First-principles data

* PbBi16O19(SO3)7 (P1): HSE06 hybrid DFT calculated min. direct gap 2.88 eV, calculated Eg (with SOC) 2.62 eV, calculated density 7.41 g/cc, decomposition energy ΔEd (compound minus competing phases) 142 meV/atom
* γ-Sr₃WO₆: HSE06 hybrid DFT calculated min. direct gap 4.67 eV, calculated Eg (with SOC) 4.61 eV, calculated density 6.29 g/cc, decomposition energy ΔEd (compound minus competing phases) -34 meV/atom
* gold tantalum telluride (Au₃TaTe₄) (P-43m): HSE06 hybrid DFT calculated min. direct gap 1.96 eV, calculated Eg (with SOC) 1.66 eV
* bismuth aluminum selenide (BiAl₂Se₄) (P4/nnc): HSE06 hybrid DFT calculated min. direct gap 3.06 eV
* TeO3 (R-3c), no spin: HSE06 hybrid DFT calculated min. direct gap 3.01 eV, calculated density 6.32 g/cc [experiment: TeO3 (R-3c): density 5.07 g/cm³]
* Hg2ZnTe3 (Cc): r²SCANh calculated min. direct gap 0.66 eV, calculated density 7.19 g/cc
* aluminum sulfide (AlS) (Pnnm): HSE06 hybrid DFT calculated min. direct gap 2.68 eV
* bytízite (Cu₃SbSe₃): r²SCANh calculated min. direct gap 1.56 eV, calculated Eg (with SOC) 1.32 eV, calculated density 6.26 g/cc, decomposition energy ΔEd (compound minus competing phases) 8 meV/atom [experiment: optical gap 0.95 eV (roughly, from a Tauc plot for an indirect gap, at room temperature, by optical absorption, on a powder)]
* Zn₂GeS₄ (I-4): HSE06 hybrid DFT calculated min. direct gap 3.10 eV, calculated Eg (with SOC) 3.07 eV
* Sr₃SbAs (P2₁/c): HSE06 hybrid DFT calculated min. direct gap 1.13 eV, calculated Eg (with SOC) 1.10 eV
* K2ZnSnSe4 (I-42m): HSE06 hybrid DFT calculated min. direct gap 2.81 eV, calculated Eg (with SOC) 2.67 eV
* NaCdSbS3 (C2/c): HSE06 hybrid DFT calculated min. direct gap 2.34 eV, calculated Eg (with SOC) 2.19 eV
* gallium sulfide (GaS₂) (P-1): HSE06 hybrid DFT calculated min. direct gap 2.20 eV, calculated Eg (with SOC) 2.16 eV
* yttrium manganese oxide (Y₂Mn₂O₇) (Fd-3m): HSE06 hybrid DFT calculated min. direct gap 2.71 eV, calculated Eg (with SOC) 2.70 eV
* RbHf2Sb3O12 (R-3c): PBE0 calculated min. direct gap 5.62 eV, calculated density 4.98 g/cc
* ordered Bi₂Se₂.₅S₀.₅ (C2/m): HSE06 hybrid DFT calculated min. direct gap 0.76 eV
* dolomite CaMg(CO₃)₂ (R-3): HSE06 hybrid DFT calculated min. direct gap 7.68 eV
* Cu₂MgSiTeSe₃ (Cm): HSE06 hybrid DFT calculated min. direct gap 1.81 eV, calculated Eg (with SOC) 1.73 eV, calculated density 4.78 g/cc, decomposition energy ΔEd (compound minus competing phases) 23 meV/atom
* Ba₃Nb₂O₂(PO₄)₄ (P-1): HSE06 hybrid DFT calculated min. direct gap 4.91 eV
* Sr₂LaSbO₆ (P2₁/c): HSE06 hybrid DFT calculated min. direct gap 5.72 eV
* ZnGa₂GeN₄ (Pmn2₁): HSE06 hybrid DFT calculated min. direct gap 3.23 eV, calculated Eg (with SOC) 3.22 eV [experiment: ZnGa2GeN4 (alloy, P63mc): band gap 3.02 eV]
* monoclinic FeAsO₄: HSE06 hybrid DFT calculated min. direct gap 4.18 eV, calculated density 4.26 g/cc, decomposition energy ΔEd (compound minus competing phases) 12 meV/atom [experiment: density 4.32 g/cm³ (monoclinic, single crystal, specific gravity)]
* zinc tantalum oxide (ZnTaO₃) (P-1): HSE06 hybrid DFT calculated min. direct gap 2.89 eV, calculated Eg (with SOC) 2.77 eV, calculated density 7.10 g/cc, decomposition energy ΔEd (compound minus competing phases) 117 meV/atom
* rhodium iodide (RhI₃) (C2/m): HSE06 hybrid DFT calculated min. direct gap 2.05 eV [experiment: optical gap 1.2 eV (powder)]
* BaAg₂SiTe₄ (I222): HSE06 hybrid DFT calculated min. direct gap 0.39 eV, calculated Eg (with SOC) 0.44 eV
* sodalite-type Ca₄Al₆O₁₃: HSE06 hybrid DFT calculated min. direct gap 5.58 eV
* LiScSi₂O₆ clinopyroxene (C2/c): HSE06 hybrid DFT calculated min. direct gap 7.23 eV
* strontium beryllium oxide (Sr₃Be₂O₅) (P2₁/c): r²SCAN+rVV10 calculated min. direct gap 4.58 eV
* NaTi(CO₃)(PO₄) (P2₁): HSE06 hybrid DFT calculated min. direct gap 4.63 eV
* La₂Te₂S (Cmc2₁): HSE06 hybrid DFT calculated min. direct gap 1.85 eV, calculated Eg (with SOC) 1.65 eV
* CuAu-ordered Ga₀.₅Al₀.₅As (P-4m2): HSE06+D3 calculated min. direct gap 2.04 eV, calculated Eg (with SOC) 1.85 eV, calculated density 4.63 g/cc, decomposition energy ΔEd (compound minus competing phases) 5 meV/atom
* manganese gallium fluoride (MnGa₂F₆) (C2/c): HSE06 hybrid DFT calculated min. direct gap 5.31 eV, calculated Eg (with SOC) 5.31 eV